Calculations on Ga2Al2N3P in Cm (+1% uniaxial strain along [001]) with GGA-PBEsol yield a volume of 13.0 Å³ per atom.
With rigid-ion Morse (force field), we obtain for tetragonal Ca2SnO4 in I4/mmm, no. 139 a volume of 13.7 Å³ per atom. Experiment gives Ca2SnO4 (Pbam) a volume of 13.02 Å³/atom (diffraction).
Calculations on trigonal Ca2PbBr6 in P-31m, no. 162 with DFT-LDA yield a volume of 30.7 Å³ per atom.
With r2SCAN meta-GGA, we obtain for cubic K2TaRuO6 in Fm-3m, no. 225 (remark: not the ground state) a density of 6.171 g/cm³, a mean distance to the nearest neighbour of 2.126 Å, a lattice constant a of 7.889 Å and a mean distance from the Ta site to its 6 nearest neighbours of 1.989 Å.
Calculations on Ag6AsPO8 in R3 (-4.5% biaxial strain in the (10-10) plane, other dimensions held) with HSE06 hybrid DFT (remark: doubtful) yield an energy relative to the unstrained cell of 34.72 meV/atom and a mean in-plane stress, positive in tension of -8.858 GPa.
With r2SCAN meta-GGA, we obtain for rhombohedral Nb2V3Fe in R-3m, no. 166 (-1.6% (0001) biaxial strain) a lattice constant a of 4.947 Å, a lattice constant c of 12.11 Å, a density of 7.654 g/cm³, a mean distance to the nearest neighbour of 2.609 Å, a shortest distance from V to its first shell of neighbours of 2.473 Å and a longest distance from V to its first shell of neighbours of 2.474 Å.
With r2SCAN meta-GGA, we obtain for orthorhombic Hf3NbCN2 in Imm2, no. 44 ([001] axis strained by +1%, remaining dimensions unchanged) a mean distance to the nearest neighbour of 2.208 Å, a shortest distance from C to its first shell of neighbours of 2.223 Å and a longest distance from C to its first shell of neighbours of 2.310 Å.
Calculations on InGa3B4Se8 in P3m1 with r2SCAN+D3(BJ) yield an electron effective mass of 0.45 electron masses.
With HSE06 hybrid DFT, we obtain for WRu2Co in Pmm2 a density of states within about 0.2 eV of the Fermi level of 0.461 states/eV per atom.
Calculations on Pt3S3TeSe2 in Cm (-1.6% biaxial strain in the (001) plane) with WC yield a density of states within about 0.2 eV of the Fermi level of 0.211 states/eV per atom.
With PBEsol+SOC, we obtain for tetragonal WCo6 in I4/mmm, no. 139 a magnetic moment of 1.27 μB per atom.
Calculations on orthorhombic ordered CsMg0.5Cd0.5Sb0.75As0.25 in Fmm2, no. 42 with r2SCAN meta-GGA yield a hole mass (harmonic mean over directions) of 0.447 m_e.
With r2SCAN meta-GGA, we obtain for monoclinic Ca3MgO12 in C2, no. 5 a volume of 11.4 Å³ per atom.
With HSE06 hybrid DFT, we obtain for MnFe5Cd4 in P4/mmm (on the lattice of MnFe5Ga4) a theoretical band gap of 0.00 eV.
With HSE06 hybrid DFT, we obtain for orthorhombic ordered Mg0.25Hg0.75Se in Amm2, no. 38 a theoretical band gap of 0.54 eV.
With PBE+U, we obtain for tetragonal Pb2NiAsO6 in I4/mmm, no. 139 a largest spin moment on one atom of 1.800 μB.
With AK13, we obtain for orthorhombic CaSn2ZnO4 in Imm2, no. 44 a hole mass (harmonic mean over directions) of 0.912 m_e.
Calculations on SnReS3Se in C2/m with rev-vdW-DF2 yield a theoretical band gap of 0.00 eV.
With r2SCAN meta-GGA, we obtain for scheelite-type CaMoO4 (applied [110]–[001] shear of +4.5%) an electron effective mass of 2.75 electron masses.
Calculations on α-quartz GeO2 in P3_121, no. 152 (ε_[1-100] = +0.75%, uniaxial) with GGA-PBEsol yield a theoretical band gap of 3.36 eV. Experiment gives unstrained GeO2 (hexagonal, quartz type, P3121) a band gap of 6.6 eV.
With r2SCAN meta-GGA, we obtain for tetragonal ordered BeGe0.5Si0.5Bi2 in I-4, no. 82 a density of states within about 0.2 eV of the Fermi level of 0.024 states/eV per atom.
Calculations on tetragonal TiMnIrCu in P4_2/mmc, no. 131 with PBEsol+SOC yield a density of states within about 0.2 eV of the Fermi level of 0.585 states/eV per atom, a largest spin moment on one atom of 2.959 μB and a largest orbital moment on one atom, in size of 0.044 μB.
Calculations on Nb6Mg3Ag in Amm2 with PET-OMat-S (machine-learned potential) yield a lowest optical phonon at the zone centre (negative if imaginary) of 65.96 cm⁻¹.
With SevenNet-0 (machine-learned potential), we obtain for MnNi5Ag6 in Immm a lowest optical phonon at the zone centre (negative if imaginary) of 50.27 cm⁻¹.
With PBEsol+SOC, we obtain for tetragonal AlMnNi2C in P4/mmm, no. 123 a density of states within about 0.2 eV of the Fermi level of 0.380 states/eV per atom, a largest spin moment on one atom of 0.378 μB and a largest orbital moment on one atom, in size of 0.004 μB.
Calculations on LaTeO in Cmce with r2SCAN meta-GGA yield a density of 6.586 g/cm³, a mean distance to the nearest neighbour of 2.554 Å, a lattice constant a of 14.12 Å, a lattice constant b of 6.357 Å, a lattice constant c of 6.349 Å and a mean distance from the Te site to its first shell of neighbours of 2.793 Å.
Calculations on triclinic C34H42N6NiS4 in P-1, no. 2 with HSE06+D3(BJ) (remark: doubtful: the cell isn't fully relaxed) yield a theoretical band gap of 1.35 eV.
With GGA-PBEsol, we obtain for monoclinic Zr3Pt2Si4 in C2/m, no. 12 (-0.75% (010) biaxial strain) a reflectance at 589 nm of 52.97 %, a refractive index at 589 nm of 3.464, an extinction coefficient at 589 nm of 3.088, a refractive index at 193 nm of 1.980 and an extinction coefficient at 193 nm of 2.422.
Calculations on orthorhombic K2MnSe2 in Ibam, no. 72 with r2SCAN meta-GGA (remark: not the ground state) yield a formation energy of -1.27 eV per atom.
Calculations on rhombohedral W6Cu7 in R-3m, no. 166 with r2SCAN meta-GGA yield an elastic constant C33 of 458.9 GPa, an elastic constant C44 of 98.22 GPa, a Poisson's ratio (Hill average) of 0.357, a longitudinal speed of sound in a polycrystal of 4.963 km/s, a transverse speed of sound in a polycrystal of 2.343 km/s and an elastic Debye temperature of 331.9 K.
Calculations on monoclinic SnCu2SeS2 in C2/m, no. 12 with r2SCAN meta-GGA (remark: doubtful: it relaxed to a cell whose proportions differ from the given one's by over 8%) yield a formation energy of -0.21 eV per atom.
Calculations on 3R-NbS2 in R3m, no. 160 (ε_[11-20] = +2%, uniaxial) with r2SCAN+D3(BJ) (remark: doubtful: the average over energy may be far from the value at the Fermi level itself, and can even change the other way) yield a density of states within about 0.2 eV of the Fermi level of 0.923 states/eV per atom.